{"formula": "Ti2TaMn3", "sg": "P4/mmm", "xc": "PET-OMat-S (machine-learned potential)", "V/N [Å³ per atom]": 13.7}
{"formula": "ZnAl2Se4", "sg": "I-42m", "experiment": "ZnAl2Se4 (I-4): volume = 23.58 Å³/atom (diffraction)", "xc": "r²SCAN", "V/N [Å³ per atom]": 24.0}
{"formula": "Mg4IrPtAl2", "sg": "P-6m2", "xc": "PET-OMat-S (machine-learned potential)", "V/N [Å³ per atom]": 17.9}
{"formula": "AgAuSnTiTe4", "sg": "C2", "xc": "r²SCAN", "V/N [Å³ per atom]": 33.1}
{"formula": "ordered CrFe2Al0.75Ga0.25", "sg": "P-43m", "xc": "r²SCAN", "V/N [Å³ per atom]": 12.6}
{"formula": "KLi2Au3P2", "sg": "R-3m", "xc": "PBEsol", "V/N [Å³ per atom]": 20.5}
{"formula": "LuAlH6", "sg": "Fm-3m", "xc": "r²SCAN", "V/N [Å³ per atom]": 13.1}
{"formula": "MgYCoCu3", "sg": "R3m", "xc": "SevenNet-l3i5 (machine-learned potential)", "V/N [Å³ per atom]": 15.3}
{"formula": "V5IrGa2", "sg": "I4/mmm", "xc": "r²SCAN", "V/N [Å³ per atom]": 13.6}
{"formula": "TiB", "sg": "Cmcm", "experiment": "TiB (Pnma): volume = 10.67 Å³/atom (diffraction)", "xc": "PET-MAD-S 1.6 (machine-learned potential)", "V/N [Å³ per atom]": 10.6}
{"formula": "CaLaPtSi", "sg": "Pm", "xc": "PET-OMAD-S (machine-learned potential)", "V/N [Å³ per atom]": 24.3}
{"formula": "SrRuNiSi2", "sg": "I-4m2", "xc": "PBEsol", "V/N [Å³ per atom]": 16.8}
{"formula": "Hf2TiN2O3", "sg": "Amm2", "xc": "MACE-MPA-0+D3(BJ) (machine-learned potential)", "V/N [Å³ per atom]": 13.2}
{"formula": "RbKCdSn", "sg": "Amm2", "xc": "PBEsol+D3", "V/N [Å³ per atom]": 37.2}
{"formula": "Y4AgAl3", "sg": "P4/mmm", "xc": "r²SCAN", "V/N [Å³ per atom]": 23.6}
{"formula": "YAuCuSi2", "sg": "I-4m2", "xc": "r²SCAN", "V/N [Å³ per atom]": 16.9}
{"formula": "CsRhSe2", "sg": "R3m", "xc": "PBEsol", "V/N [Å³ per atom]": 24.8}
{"formula": "W4NbMoGe4Si8", "sg": "Amm2", "xc": "SevenNet-0 (machine-learned potential)", "V/N [Å³ per atom]": 14.5}
{"formula": "As4SeS3Br4", "sg": "Cm", "xc": "HSE06+D3", "V/N [Å³ per atom]": 27.7}
{"formula": "Cu2SiTe3", "sg": "Cm", "xc": "PBEsol", "V/N [Å³ per atom]": 25.4}
{"formula": "CoAg", "sg": "P3m1", "xc": "PBEsol", "V/N [Å³ per atom]": 13.7}
{"formula": "NbTa8", "sg": "I4/mmm", "xc": "HSE06", "V/N [Å³ per atom]": 18.1}
{"formula": "Cu2HPS4", "sg": "P1", "xc": "PET-OMat-S (machine-learned potential)", "V/N [Å³ per atom]": 17.1}
{"formula": "Ca4Mg5Sc", "sg": "P4/mmm", "xc": "PBEsol", "V/N [Å³ per atom]": 28.5}